DFT results

orthorhombic ordered Mg0.75Zn0.25O (Cmmm), uniaxially strained by -2.4% along [010] / LAK / electron effective mass m*: 0.33 m_0
CsBMo2O8 (P-3m1) / SevenNet-l3i5 (machine-learned potential) / volume: 17.6 Å³ per atom
rhombohedral NaBiZr2O6 (sodium bismuth zirconium oxide) (R3) / HSE06@PBE / computed minimum vertical band gap: 4.520 eV
tetragonal intermetallic Ti2Ag (I4/mmm), (001)-plane biaxial strain: +1% / EAM (force field) / volume: 18.0 Å³ per atom
trigonal C3 Ge1 Si3 Sn1 (P3m1), uniaxially strained by +1.6% along [11-20] / PBE+D3(BJ) / volume: 14.2 Å³ per atom
CoZrO3 (R3c) / SevenNet-0 (machine-learned potential) / lowest zone-centre optic mode frequency (negative when imaginary): 106.0 cm-1
rhombohedral Eu2 O1 Te1 (R-3m) / PBE / formation energy per atom: -2.02 eV per atom
CoB (Cmcm) / PBEsol / volume: 7.6 Å³ per atom [experiment: CoB (Pnma): volume = 7.86 Å³/atom (diffraction)]
cubic barium titanate (Pm-3m), under +2.25% shear between [110] and [001] / GW (G0W0 from PBE) / computed minimum vertical band gap: 3.044 eV [experiment: unstrained BaTiO3 (Pm-3m): band gap = 3.41 eV (thermal gap from high-temperature equilibrium conductivity (above 600 C), conductivity minimum vs PO2)]
TiNbRu4Al2 (P4/mmm), +2% biaxial strain in the (001) plane / LAK / D(E) averaged from about 0.2 eV below to about 0.2 eV above EF: 0.595 states/eV per atom
HfZr2GeO8 (Amm2) / PBE / a: 3.616 Å / lattice parameter b: 6.941 Å / c lattice constant: 10.84 Å / mass density: 6.853 g/cc / average nearest-neighbor distance: 1.968 Å
Hf4ZrC5 (R-3m), +1% biaxial strain in the (0001) plane / PBE / D(E) averaged from about 0.2 eV below to about 0.2 eV above EF: 0.143 states/eV per atom / strain energy per atom: 4.032 meV per atom / mean biaxial stress (tension positive): 5.032 GPa
tetragonal HfNbC2 (hafnium niobium carbide) (P4/mmm), (001)-plane biaxial strain: +3% / PET-OMat-S (machine-learned potential) (remark: without LO-TO splitting) / highest-frequency Γ mode without LO–TO splitting: 616 cm-1
RhCu (P-6m2) / PBEsol / mass density: 10.89 g/cc / average nearest-neighbor distance: 2.611 Å / a: 2.625 Å / c lattice constant: 4.253 Å / average distance from the Rh site to its 12 nearest neighbors: 2.618 Å
face-centered cubic copper, ε_biax = +3% in the (110) plane, all other strains zero / PBE (remark: doubtful) / strain energy per atom: 18.55 meV per atom
nickel oxide, two-dimensional structure, isotropic in-plane strain of -0.75% / PBEsol / magnetization M: 0.52 μB/atom
hexagonal TiReGe (titanium rhenium germanide) (P-62m), uniaxially strained by +1% along [11-20] / PBE / volume: 15.3 Å³ per atom
orthorhombic magnesium metasilicate perovskite / LDA / electron effective mass m*: 0.44 m_0
monoclinic ScGa5N6 (scandium gallium nitride) (Cm) / PET-OMAD-S (machine-learned potential) (remark: without LO-TO splitting) / highest-frequency Γ mode without LO–TO splitting: 690 cm-1
trigonal Al2 In4 P3 Sb3 (P3m1) / PBEsol / formation energy per atom: -0.13 eV per atom
cubic cobalt (Fm-3m) / PBE+D2 / volume: 10.4 Å³ per atom [experiment: volume = 11.13 Å³/atom (diffraction)]
tetragonal lanthanum copper oxysulfide (P4/nmm), uniaxially strained by +1.5% along [110] / PBEsol (remark: without LO-TO splitting) / highest-frequency Γ mode without LO–TO splitting: 467 cm-1
triclinic Cl3 In4 P3 (P-1), (001)-plane biaxial strain: -1% / PBE+D3(BJ) / volume: 24.2 Å³ per atom
cubic intermetallic NbFe2Al (Fm-3m), keeping the VFe2Al lattice / WC / computed VBM–CBM gap: 0.00 eV